First-principles data

BaAg2Se2 (space group P-3m1) by r²SCAN -> volume 26.7 Å³/atom
Cr8AlIn (space group P-1) by MACE-MPA-0 (machine-learned potential) (remark: not the ground state) -> volume 12.9 Å³/atom
InGaO3 (space group Cmc21), -0.75% uniaxial strain along [100] by HSE06+D3(BJ) -> volume 12.2 Å³/atom; vs expt.: unstrained InGaO3 (P63/mmc): volume 11.42 Å³/atom (diffraction)
Ta2Ru (space group P-3m1) by HSE12 -> volume 16.2 Å³/atom
BaSrMg (space group F-43m) by HSE -> volume 54.1 Å³/atom
Ga3AsSb2 (space group P63mc) by r²SCAN -> volume 26.8 Å³/atom
HfZrO4 (space group P2/c) by GGA-PBEsol -> volume 14.0 Å³/atom
InGaSSe (space group Pmn21) by vdW-DF2 (remark: doubtful: it relaxed to a cell whose proportions differ from the given one's by over 8%) -> volume 28.5 Å³/atom
ZnSnP2 (space group P-4m2), -0.8% biaxial strain in the (001) plane by r²SCAN -> volume 22.4 Å³/atom
rock salt ZnO (space group Fm-3m), +0.5% uniaxial strain along [001] by AM05 -> volume 9.7 Å³/atom; vs expt.: unstrained ZnO (P63mc): volume 11.80 Å³/atom (diffraction)
ZrTiSi (space group P-62m) by r²SCAN -> volume 17.6 Å³/atom
HgCd3S2Se2 (space group R3m) by optB86b-vdW -> volume 27.4 Å³/atom